At the PBE level, layered hexagonal AlN (under uniaxial strain of +2.4% in the [0001] direction, other dimensions fixed) (remark: without LO-TO splitting) shows a highest zone-center phonon of 674 cm-1. When AlN (F-43m) is measured, the highest zone-centre phonon is 646 cm⁻¹ (film, infrared spectroscopic ellipsometry).
According to PBE, Cd4As2S in P3m1, no. 156 has a volume of 30.3 Å³/atom.
At the PBEsol level, Ge3Si in P3m1, no. 156 shows a formation energy of 0.03 eV/atom.
According to PBE0@PBE, HgPSe3 in C2/m, no. 12 has a computed smallest direct gap of 2.005 eV.
At the r²SCAN level, SiO2 in P6222 (-2% biaxial strain in the (10-10) plane) (remark: doubtful) shows an energy relative to the unstrained cell of 8.215 meV/atom.
At the r²SCAN level, PbSi5Ge6 in P3m1 (+3% uniaxial strain along [0001], other dimensions held) shows a mean distance to the nearest neighbour of 2.454 Å, a shortest distance from Si to its first shell of neighbours of 2.428 Å and a longest distance from Si to its first shell of neighbours of 2.469 Å.
According to PET-MAD-S 1.6 (machine-learned potential), ZrNi in P4/mmm, no. 123 (under 7.5 GPa) has a volume of 15.4 Å³/atom. Measurements on ZrNi (Cmcm) at ambient pressure find a volume of 16.65 Å³/atom (diffraction).
According to LDA, an atomically thin sheet of CdI2 has a computed band gap of 2.33 eV.